PBEsol gives hexagonal Hf4Al3 intermetallic (P6/mmm) (+4.5% (0001) biaxial strain, out-of-plane dimension fixed) a density of electronic states g(E) within roughly 0.2 eV on either side of the Fermi level of 0.427 states/eV per atom, an energy difference ΔE with respect to the unstrained lattice of 66.23 meV per atom and a half-trace of the in-plane stress tensor (compression negative) of 11.46 GPa. r2SCAN+rVV10 predicts that VRh7 (P-6m2) has a density of electronic states g(E) within roughly 0.2 eV on either side of the Fermi level of 1.123 states/eV per atom. LDA gives monoclinic Hf2TaS2Se4 (Cm) a density of electronic states g(E) within roughly 0.2 eV on either side of the Fermi level of 0.314 states/eV per atom. r2SCAN gives D03 Fe3Ge a density of electronic states g(E) within roughly 0.2 eV on either side of the Fermi level of 0.672 states/eV per atom, a mean magnitude of the group velocity on the Fermi surface of 4.213 10⁵ m/s, a spin polarization near EF of -40.26 % and a maximum spin magnetic moment on a single atom of 2.621 μ_B. Experimentally, Fe3Ge (Pm-3m) has an ordered moment of 2.2 μB (for Fe, magnetization and Mossbauer spectroscopy). SOGGA11 gives orthorhombic VAsSiO (Pmma) (at the lattice parameters of CrAsSiO) a density of electronic states g(E) within roughly 0.2 eV on either side of the Fermi level of 0.645 states/eV per atom, a spin polarization near EF of 46.13 % and a maximum spin magnetic moment on a single atom of 1.254 μ_B. r2SCAN gives tetragonal RuCoSi (ruthenium cobalt silicide) (P4/nmm) ((001) plane strained biaxially by -1.5%) a density of electronic states g(E) within roughly 0.2 eV on either side of the Fermi level of 0.720 states/eV per atom, a spin polarization near EF of -5.66 % and a maximum spin magnetic moment on a single atom of 1.036 μ_B. BLYP predicts that Mn2IrCo3Ga2 (P-4m2) has a density of electronic states g(E) within roughly 0.2 eV on either side of the Fermi level of 0.561 states/eV per atom, a spin polarization near EF of 72.76 % and a maximum spin magnetic moment on a single atom of 2.904 μ_B. LDA predicts that AgCuSe (P63/mmc) has a density of electronic states g(E) within roughly 0.2 eV on either side of the Fermi level of 0.039 states/eV per atom. HSE06 predicts that tetragonal TaW4Cr4 intermetallic (I4/mmm) (at 3 GPa) has a density of electronic states g(E) within roughly 0.2 eV on either side of the Fermi level of 0.377 states/eV per atom. SCAN+rVV10 gives hexagonal Ti2WCu6 intermetallic (P6/mmm) a density of electronic states g(E) within roughly 0.2 eV on either side of the Fermi level of 0.329 states/eV per atom. optB88-vdW gives trigonal Ta2MoSe4Te2 (P3m1) (+4.5% (0001) biaxial strain, out-of-plane dimension fixed) a density of electronic states g(E) within roughly 0.2 eV on either side of the Fermi level of 0.747 states/eV per atom. PBEsol gives tetragonal LaCoC2 (lanthanum cobalt carbide) (P4/nmm) (at the lattice parameters of ScCoC2) a density of electronic states g(E) within roughly 0.2 eV on either side of the Fermi level of 0.372 states/eV per atom. SCAN+rVV10 predicts that triclinic Ag5Al4 intermetallic (P-1) has a density of electronic states g(E) within roughly 0.2 eV on either side of the Fermi level of 0.204 states/eV per atom. PBEsol predicts that PbCd2SnS4 (Pmmm) has a density of electronic states g(E) within roughly 0.2 eV on either side of the Fermi level of 0.163 states/eV per atom. vdW-DF2 gives orthorhombic V6Cu3Ag intermetallic (Amm2) (+2% (100) biaxial strain, out-of-plane dimension fixed) a density of electronic states g(E) within roughly 0.2 eV on either side of the Fermi level of 0.864 states/eV per atom. rSCAN gives trigonal Ni2Au intermetallic (P-3m1) (at the lattice parameters of Rh2Au) a density of electronic states g(E) within roughly 0.2 eV on either side of the Fermi level of 1.174 states/eV per atom, a mean magnitude of the group velocity on the Fermi surface of 2.887 10⁵ m/s, a spin polarization near EF of -75.01 % and a maximum spin magnetic moment on a single atom of 0.829 μ_B.